* Lu2MgAl4HfO12 [Pm, No. 6]: hybrid DFT (HSE06) volume 9.6 Å³/atom
* LiHf3NiPd2AlSn2 [Imm2], start: r²SCAN: G₀W₀@r²SCAN least direct gap by G0W0 from r2SCAN 0.86 eV, excess of the least direct gap over the band gap by G0W0 from r2SCAN 0.06 eV
* Zr2ZnGa5 [I-4m2, No. 119]: DFT (r2SCAN) net magnetic moment 0.00 μB/atom
* Bi6VO12 [R-3, No. 148]: DFT (r2SCAN) formation energy -1.43 eV/atom
* BaLa2ZnTe5 [I4/mcm]: r²SCAN+rVV10 formation energy -1.60 eV/atom
* orthorhombic BeSiN2: BEEF-vdW volume 8.5 Å³/atom; vs expt.: volume = 8.36 Å³/atom (diffraction)
* CrVO4-type TlPO4: r²SCAN+rVV10 net magnetic moment 0.00 μB/atom
* α-Bi2O2(SeO3) [Aem2]: hybrid DFT (HSE06) calculated band gap 4.06 eV
* Be2BPN4 [I-4, No. 82]: DFT (r2SCAN) volume 7.2 Å³/atom
* Ta4V12Ge3C12As3 [Pmm2]: DFT (r2SCAN) (remark: the magnetic order is undecided) net magnetic moment 0.00 μB/atom
* ReB [Pnma, No. 62]: DFT (r2SCAN) formation energy -0.12 eV/atom
* CaAl2O4 [P21/m, No. 11], (201) slab: DFT (r2SCAN) ionization energy 5.53 eV